Simulation summary

compound & space group & system & method & result & measured \\
\hline
CuP3 & I-42d & - & HSEsol & mean atomic volume 16.8 Å^3/atom & - \\
Cu17S8 & P2 & - & r2SCAN+rVV10 & ρ$_{calc}$ 6.26 g cm⁻³; energy relative to the most stable decomposition products 93 meV/atom; cohesive energy per atom 3.91 eV/atom; N(E$_F$) 0.10 per eV per atom & - \\
KSbF$_5$ & P1, triclinic & - & hybrid DFT (HSE06) & calculated energy gap 4.73 eV & - \\
Ti$_3$Pt$_2$CuInSn$_2$ & Imm2, orthorhombic & - & DFT (r2SCAN) & mean atomic volume 19.3 Å^3/atom & - \\
barium ruthenium trioxide & Pna2$_1$, orthorhombic & - & r2SCAN+U & mean atomic volume 15.1 Å^3/atom & BaRuO3 (R-3m): volume = 13.78 Å³/atom (diffraction) \\
K$_3$LuF$_6$ & Ia$\bar{3}$, cubic & (312) surface plane & DFT (r2SCAN) & surface energy per unit area 0.47 J/m² & - \\
Cs$_4$Sn(SH)$_3$(SeH)$_3$ & R3c, rhombohedral & - & hybrid DFT (HSE06) & calculated energy gap 4.11 eV & - \\
SnTa2F12 & P213 & - & DFT (r2SCAN) & E$_f$ -3.28 eV/atom & - \\
Co$_2$CuTe & P$\bar{3}$m1, trigonal & - & DFT (r2SCAN) & E$_f$ 0.09 eV/atom & - \\
Sc2Re3Si & P63/mmc & - & DFT (r2SCAN) & net spin moment 0.00 μB/atom & - \\
Cu$_3$Fe$_4$V$_6$O$_{24}$ & P$\bar{1}$, triclinic & - & r2SCAN+U & ρ$_{calc}$ 3.99 g cm⁻³; energy relative to the most stable decomposition products -2 meV/atom & Cu3Fe4V6O24 (lyonsite, Pnma): density = 4.215 g/cm³ (single crystal, calculated from X-ray cell) \\
lithium iron dioxide & P6$_3$mc, hexagonal & - & hybrid DFT (HSE06) & net spin moment 1.25 μB/atom & - \\